DFT results

[r²SCAN] Mn₄Co₃Ge (P6̄m2): B_0 = 92 GPa
[r²SCAN] Mg₅VO₆ (P4/mmm): B_0 = 172 GPa
[r2SCAN+U] LuCuO₃ (P2₁2₁2₁): B_0 = 162 GPa
[r2SCAN+rVV10] NiTeO₃ (R3̄): B_0 = 43 GPa
[r2SCAN+U] FeSiP₃O₁₁ (R3̄c): B_0 = 53 GPa
[r²SCAN] Bi₂O₃ (P6₃): B_0 = 10 GPa [expt.: Bi2O3 (alpha, monoclinic, P21/c): bulk modulus = 85.4 GPa (powder, 300 K, high-pressure synchrotron XRD)]
[r²SCAN] Co₂TiS₄ (P3̄m1): B_0 = 32 GPa
[r2SCAN+rVV10] TlInO₂(OH)₂ (Pm): B_0 = 124 GPa
[r²SCAN] LuCoIn₂ (Cmcm): B_0 = 82 GPa
[r²SCAN] Re₂FePd (P6̄m2): B_0 = 267 GPa
[r²SCAN] CsCrN₂ (Fd3̄m): B_0 = 113 GPa
[r²SCAN] MnBe₄Al (P6̄m2): B_0 = 118 GPa
[r²SCAN] MoFe₃Al₆Si₂ (C222), ISPIN = 1: B_0 = 174 GPa
[r²SCAN] Pr5GdO8 (P3m1): B_0 = 102 GPa
[r2SCAN+rVV10] Sc₂Te₃ (Fddd): B_0 = 42 GPa
[r2SCAN+U] rhombohedral FeF₃ (R3̄c): B_0 = 24 GPa [expt.: bulk modulus = 12 GPa (powder, high-pressure energy-dispersive X-ray diffraction)]
[r²SCAN] Ru₃B₄ (Immm): B_0 = 316 GPa
[r²SCAN] DyFeO3 (Pnma): B_0 = 197 GPa
[r²SCAN] MgBeC (P4/nmm): B_0 = 145 GPa
[r2SCAN+U] GaAlV₄O₈ (I4̄m2): B_0 = 210 GPa
[r²SCAN] Gd₂Si₂O₇ (P2₁/c): B_0 = 113 GPa
[r2SCAN+rVV10] CdBeSe₂ (I4̄2d): B_0 = 66 GPa
[r²SCAN] MnTaN (P4/nmm): B_0 = 207 GPa
[r²SCAN] LiFeAlH₆ (P312): B_0 = 36 GPa